Simulation summary

Measurements on LaGe (Pnma) find a band gap of 0 eV (a metal, no gap). Within DFT (LDA), LaGe in Cmcm is found to have a calculated band gap of 0.0 eV.
Within hybrid DFT (HSE06), CsAuBr2I in I4/mmm is found to have a calculated band gap of 1.4 eV.
Within hybrid DFT (HSE06), ordered Mg0.5Cd0.5BeTe2 in P3m1 is found to have a calculated smallest direct gap of 2.381 eV and a hole mass (harmonic mean over directions) of 0.363 m_e.
Zn2Hg4S3Te3 in P3m1 (at 6 gigapascals) was studied in SOGGA, where its volume equals 25 Å³ per atom.
C7H3IN4 in P2_1 (at 1.5 gigapascals) was studied in HISS, where its mean electron effective mass equals 3.72 electron masses.
Within DFT (r2SCAN), ordered Na0.5Li0.5BaNb2O6 in I4/mmm (remark: doubtful: two programs disagree under PBEsol) is found to have a shortest distance from Li to its first shell of neighbours of 2.680 Å and a longest distance from Li to its first shell of neighbours of 2.921 Å.
InSbF6 in C2/m (+1.5% uniaxial strain along [100]) was studied in DFT (LDA), where its mean electron effective mass equals 0.47 electron masses.
Within MACE-MPA-0 (machine-learned potential), MnV4 in R-3m is found to have a bulk modulus of 205 GPa.
Within evGW0@r2SCAN, Bi2Si2O7 in C2/m (+0.5% biaxial strain in the (001) plane) is found to have a calculated band gap of 4.0 eV.
Al2CoV3B in Fd-3m was studied in DFT-PBE, where its volume equals 12 Å³ per atom.
Within DFT (LDA), PtZrSe3Te in Cm (remark: doubtful: it includes the strain energy of another functional's geometry) is found to have a formation energy of -0.7 eV per atom.
Within DFT (LDA), SnSi7C2 in Cm (remark: doubtful: it includes the strain energy of another functional's geometry) is found to have a formation energy of 0.3 eV per atom.
Ir2PtAl3 in Cmmm was studied in hybrid DFT (HSE06), where its calculated band gap equals 0.0 eV.
Ba2TlSbO6 in R-3 was studied in DFT-PBEsol, where its mean electron effective mass equals 0.49 electron masses.
RuMoNb2 in P4/mmm was studied in PET-MAD-S 1.6 (machine-learned potential), where its formation energy equals -0.3 eV per atom.
IrB2 in Pmmn (at 10 GPa) was studied in DFT (r2SCAN), where its longest distance from Ir to its first shell of neighbours equals 2.236 Å and its change in volume equals -3.244 %.